Simulation summary

crystal, space group, experimental value, method, average volume per atom [A^3/atom]
monoclinic Fe2 O4 Sr1, C2/m, Fe2 O4 Sr1 (P21/c): volume 14.32 Å³/atom (diffraction), r²SCAN, 14.4
LiLuPt2, Fm-3m, -, PBE, 17.4